First-principles data

Q: What does DFT-LDA give for tetragonal Cd₃Zn₂Te₅ in I4̄m2?
A: The computed bandgap energy is 0.91 eV.
In the lab, Zn0.40Cd0.60Te (alloy, F-43m) shows a band gap of 1.84 eV (film, 4.5 K, exciton photoluminescence plus binding energy).

Task: estimate the GGA-PBEsol result for tetragonal Hf₂GeSiO₈ in P4̄m2 (+1% (001) biaxial strain).
Answer: volume 11.9 Å3/atom